Computed values

Crystal & Symmetry & System & measured & Method & Remark & Result \\
\hline
ZrPtS4 & P2/m & +0.8% biaxial strain in the (100) plane & - & PBE+D3(BJ) & without LO-TO splitting & top optical phonon 338 cm⁻¹ \\
PdPt3Ge2Si2 & Pm & - & - & rev-vdW-DF2 & - & density of states within about 0.2 eV of the Fermi level 0.259 states/eV per atom \\
FeTi2S2Se2 & C2/m & - & - & DFT (PBEsol) & - & lattice constant a 12.40 Å; lattice constant b 3.363 Å; lattice constant c 5.813 Å; density 5.687 g/cm³; mean distance to the nearest neighbour 2.346 Å; β of the conventional cell 115.9 ° \\
MgZn2O3 & P6_3mc & - & - & DFT (PBE) & - & hole mass (harmonic mean over directions) 0.670 m_e \\
Ge3Si13 & Cm & +1.6% biaxial strain in the (001) plane & - & GFN1-xTB (tight binding) & - & mean electron mass 0.35 electron masses \\
GeSn2S3Se3 & Cm & - & - & hybrid DFT (HSE06) & - & calculated smallest direct gap 1.362 eV \\
SnO & - & 2D sheet & - & DFT (PBE) & - & electron affinity 2.36 eV \\
C54-TiSi2 & - & - & volume = 14.14 Å³/atom (diffraction) & DFT (PBE) & - & volume 14.2 Å³ per atom \\
ZnSnO3 & R32 & R32 starting configuration & - & PW91 & - & hole mass (harmonic mean over directions) 1.698 m_e \\
CaCuOSe & Pmmm & - & - & PBE+D4 & - & mean Fermi velocity 5.631 10⁵ m/s \\
Pd3In2 & R-3m & - & - & DFT (PBE) & - & calculated band gap 0.00 eV \\
Ru4CSi3 & R3 & - & - & PET-OMAD-S (machine-learned potential) & without LO-TO splitting & top optical phonon 572 cm⁻¹ \\
FeCo2NiB2 & Cm & biaxial ε∥ = +2%, (010) plane & - & DFT (PBEsol) & - & spin polarisation near the Fermi level -47.68 %; largest spin moment on one atom 1.994 μB; mean in-plane stress, positive in tension 7.185 GPa \\
GeS & F-43m & - & GeS (Pnma): volume = 20.54 Å³/atom (diffraction) & DFT-LDA & - & volume 25.8 Å³ per atom \\
gamma-Si3N4 & Fd-3m & +2.4% biaxial strain in the (001) plane, other dimensions held & unstrained Si3N4 (Fd-3m): band gap = 4.85 eV (powder, soft X-ray emission and absorption) & DFT (PBEsol) & - & calculated band gap 2.91 eV \\
Li6F5Br & P2/m & pressurized to 4 GPa & - & DFT-LDA & doubtful & hole mass (harmonic mean over directions) 0.544 m_e \\
Mg4Se3S & Pm-3m & [001], [110] shear strain component = +1.2% & - & GW (G0W0@PBE) & - & calculated band gap 2.92 eV \\
SiC & R-3m & - & SiC (R3m): volume = 10.33 Å³/atom (diffraction) & DFT (PBEsol) & - & volume 11.0 Å³ per atom \\
LiPdGa2 & Fm-3m & - & volume = 13.87 Å³/atom (diffraction) & WC & - & volume 14.3 Å³ per atom \\
BiPF10 & P-1 & - & - & PBE0@PBE & - & calculated band gap 4.80 eV \\
AlB3N4 & C2/m & biaxial ε∥ = +1%, (001) plane & - & AM05 & - & hole mass (harmonic mean over directions) 2.048 m_e \\
InGa2N3 & Cm & biaxial ε∥ = +1.5%, (001) plane & - & PET-OMat-S (machine-learned potential) & - & energy relative to the unstrained cell 5.582 meV/atom; mean in-plane stress, positive in tension 4.429 GPa \\
Li3SrAlTe4 & P-43m & biaxial ε∥ = +2%, (001) plane & - & DFT (PBEsol) & - & calculated smallest direct gap 1.190 eV \\
Co & Fm-3m & - & volume = 11.17 Å³/atom (diffraction) & DFT-LDA & - & volume 10.1 Å³ per atom \\
FeCo3Ni3Ge & P4mm & -2.4% uniaxial strain along [100] & - & PET-OMat-S (machine-learned potential) & - & volume 11.1 Å³ per atom \\
InGaAs2 & P3m1 & - & - & MACE-MPA-0 (machine-learned potential) & - & energy of formation -0.27 eV per atom \\
K2OsI5Br & I4mm & - & - & DFT (PBE) & - & volume 39.7 Å³ per atom \\
NaPSeTe & R3m & - & - & DFT (PBEsol) & doubtful & hole mass (harmonic mean over directions) 0.718 m_e \\
SrBi & Cmcm & pressurized to 6 GPa & - & DFT (PBEsol) & - & density of states within about 0.2 eV of the Fermi level 0.609 states/eV per atom; mean Fermi velocity 4.771 10⁵ m/s \\
Ta2NbMoC4 & Cm & - & - & PET-OMAD-S (machine-learned potential) & - & bulk modulus 301 GPa \\
CaGeSe3 & - & 2D sheet & - & PBEsol+D3(BJ) & - & calculated band gap 0.00 eV \\
Sn2Ga2Te5 & P-3m1 & on the lattice of Ge2Ga2Te5 & - & r²SCAN+rVV10 & - & mean distance to the nearest neighbour 2.869 Å; mean distance from the Sn site to its 6 nearest neighbours 3.025 Å \\